Computed values

TiSi2S4Cl3 (Pmma) by r2SCAN → ρ_calc 1.64 g/cc, energy relative to the most stable decomposition products 25 meV atom⁻¹, cohesive energy of the solid 4.19 eV/atom
tetragonal MgGd3 (I4/mmm) by r2SCAN → K0 36 GPa
Mn5VO8 (C2/m) by r2SCAN+U → V/N 11 Å^3/atom
rhombohedral Pb3P2O8 by HSE06 → computed band gap 4.6 eV
KIn3S4 (R-3m) by r2SCAN+rVV10 → enthalpy of formation -0.9 eV/atom
trigonal AlScCO (P-3m1) by r2SCAN+rVV10 → V/N 12 Å^3/atom; vs experimental value: AlScCO (R-3m): volume 11.55 Å³/atom (293 K, diffraction)
D022 Al3V (I4/mmm) by PBE → ρ_calc 3.71 g/cc, energy relative to the most stable decomposition products -94 meV atom⁻¹, cohesive energy of the solid 4.21 eV/atom, total DOS at the Fermi energy 0.22 per eV per atom
orthorhombic Pt3Mn2TiSb3 (Imm2) by r2SCAN → ρ_calc 10.18 g/cc, energy relative to the most stable decomposition products -16 meV atom⁻¹, cohesive energy of the solid 4.70 eV/atom, total DOS at the Fermi energy 0.20 per eV per atom